crystal, space group, case, method, remark, result, observed
SrC2-II, C2/c, -, DFT-PBE, -, electron effective mass m* 0.53 m₀, -
Ga2AlP2As, "P3m1, trigonal", -, GW (G0W0@PBE), -, calculated energy band gap 1.70 eV, -
Co, "Fm-3m, cubic", -, DFT-PBE, -, magnetic moment 1.65 Bohr magnetons per atom, saturation moment per atom 1.7 μB (close-packed cubic)
ordered Mg0.5Zn0.5Se, "R3m, rhombohedral", -, MACE-MPA-0 (machine-learned potential), -, GH 20.79 GPa; Hill-averaged Young's modulus 54.88 GPa; elastic stiffness coefficient c11 84.88 GPa; elastic stiffness coefficient c12 37.37 GPa; elastic stiffness coefficient c13 30.26 GPa; elastic stiffness coefficient c33 92.22 GPa, -
FeCo2Ni intermetallic, "Pmm2, orthorhombic", -, DFT-PBEsol, -, magnetic moment 1.61 Bohr magnetons per atom, -
Li2TaSbO6, R3, -, MACE-MPA-0 (machine-learned potential), -, GH 92.89 GPa; Hill-averaged Young's modulus 222.7 GPa; elastic stiffness coefficient c11 227.5 GPa; elastic stiffness coefficient c12 39.40 GPa; elastic stiffness coefficient c13 83.06 GPa; elastic stiffness coefficient c33 253.6 GPa, -
Na2Mn2AsSb, P4mm, -2.25% biaxial strain in the (001) plane, PET-OMat-S (machine-learned potential), doubtful: it relaxed to a cell whose proportions differ from the given one's by over 8%, strain energy per atom 4.334 meV atom⁻¹; avg. in-plane stress (+ = tension) -1.457 GPa, -
orthorhombic Ba2SiO4, "Pnma, orthorhombic", +1.5% biaxial strain in the (010) plane, DFT-r2SCAN, -, strain energy per atom 3.367 meV atom⁻¹; avg. in-plane stress (+ = tension) 2.146 GPa, -
RhCu intermetallic, "P-6m2, hexagonal", -, MACE-MPA-0 (machine-learned potential), -, elastic stiffness coefficient c44 58.46 GPa; polycrystalline Poisson's ratio ν (Hill average) 0.327; longitudinal sound velocity vl (polycrystalline) 5.241 km/s; S-wave velocity of the polycrystalline material 2.659 km/s; Debye temperature from elastic constants 374.5 K, -
LaNbO4 (lanthanum niobium oxide), "Cmmm, orthorhombic", -, DFT-PBEsol, doubtful: it includes the strain energy of another functional's geometry, formation energy per atom -2.94 eV/atom, -
Ce2SnS5, Pbam, -, DFT-r2SCAN, doubtful, electronic density of states near the Fermi level (within about 0.4 eV) 0.767 states/eV per atom; spin polarisation in the vicinity of the Fermi level 82.40 %, -
MnZn3 intermetallic, "P4/mmm, tetragonal", -, DFT-PBE, -, electronic density of states near the Fermi level (within about 0.4 eV) 0.417 states/eV per atom; highest spin magnetic moment among all atomic sites 2.688 Bohr magnetons, "MnZn3 (α): ordered moment 2.5 μB (for Mn, neutron diffraction)"
ordered Al1.5Ga0.5O3, "Cm, monoclinic", "+4.5% biaxial strain in the (010) plane, other dimensions held", DFT-r2SCAN, without LO-TO splitting, highest phonon wavenumber at q = 0 (without LO–TO splitting) 744 cm⁻¹, -
MgGa2SiO6, P-6m2, -, MACE-MPA-0+D3(BJ) (machine-learned potential), -, formation energy per atom -2.20 eV/atom, -
HgBr2, P42/nmc, -3% biaxial strain in the (001) plane, DFT (LDA), without LO-TO splitting, highest phonon wavenumber at q = 0 (without LO–TO splitting) 179 cm⁻¹, -
LaYO3 (lanthanum yttrium oxide), "P3m1, trigonal", -1.5% uniaxial strain along [1-100], MACE-MPA-0 (machine-learned potential), -, volume per atom 15.3 Å³ per atom, -
AgMnZrO4 (silver manganese zirconium oxide), "Imma, orthorhombic", -, PBE+U, -, lattice parameter a 5.997 angstrom; cell length b 6.519 angstrom; lattice parameter c 9.664 angstrom, -
WHfSe4, Pmn21, -, rev-vdW-DF2, -, calculated density 8.389 g/cm3; average nearest-neighbor distance 2.591 angstrom; lattice parameter a 3.502 angstrom; cell length b 6.074 angstrom; lattice parameter c 12.62 angstrom; mean distance between the hafnium site and the 6 closest atoms 2.645 angstrom, -
Ba3Pb2SnO9, Cmmm, at 10 GPa, PET-OMAD-S (machine-learned potential), -, volume per atom 14.2 Å³ per atom, -
Na3CuO3 (sodium copper oxide), "P42/mnm, tetragonal", +0.75% biaxial strain in the (110) plane, DFT-PBEsol, -, strain energy per atom 0.469 meV atom⁻¹; avg. in-plane stress (+ = tension) 0.948 GPa, -
BaInBi, P63/mmc, -, LDA (VWN), doubtful, electronic density of states near the Fermi level (within about 0.2 eV) 0.731 states/eV per atom, -
FeAsS, "P21/c, monoclinic", -4.5% biaxial strain in the (100) plane, DFT-PBE, doubtful, volume per atom 13.4 Å³ per atom, unstrained FeAsS (P21/c): volume 14.62 Å³/atom (diffraction)
Mg2Cd2Te3Se, "C2, monoclinic", -0.5% biaxial strain in the (001) plane, HSE06@PBE, -, calculated energy band gap 2.21 eV, -
PbMgSSe, "P3m1, trigonal", -, DFT-PBE, -, hole effective mass mh* harmonically averaged over directions 3.439 m₀, -
AgGaSeTe, "P4mm, tetragonal", on the lattice of NaGaSeTe, DFT (LDA), -, electronic density of states near the Fermi level (within about 0.2 eV) 0.590 states/eV per atom; average band velocity magnitude at EF 5.273 10⁵ m/s, -
NaBaZrBiO6, F-43m, +0.5% biaxial strain in the (001) plane, DFT-PBEsol, -, calculated density 6.389 g/cm3; average nearest-neighbor distance 2.247 angstrom; shortest O nearest-neighbour distance 2.062 angstrom; longest O bond length in the first coordination shell 2.099 angstrom; out-of-plane strain normal to (001) -0.217 %, -
SrCu2O3 (strontium copper oxide), "Cmmm, orthorhombic", at 4.5 GPa, DFT-PBEsol, without LO-TO splitting, highest phonon wavenumber at q = 0 (without LO–TO splitting) 625 cm⁻¹, -
Cd2Si2As3I3, "Cm, monoclinic", -, DFT (LDA), doubtful, electronic density of states near the Fermi level (within about 0.2 eV) 0.218 states/eV per atom, -
Ca6As2Cl3Br3, Pmmm, -, PBE0, -, calculated energy band gap 3.21 eV, -
Mg3ZnO4, Pmmm, -, HSE06@PBE, -, calculated energy band gap 4.65 eV, -
Mo2Ni intermetallic, "Fm-3m, cubic", -, MACE-MPA-0 (machine-learned potential), -, formation energy per atom 0.67 eV/atom, -
ordered Zr0.5Ti0.5O2, "I-4m2, tetragonal", -0.8% biaxial strain in the (001) plane, PET-OMAD-S (machine-learned potential), -, strain energy per atom 1.427 meV atom⁻¹; avg. in-plane stress (+ = tension) -2.223 GPa, -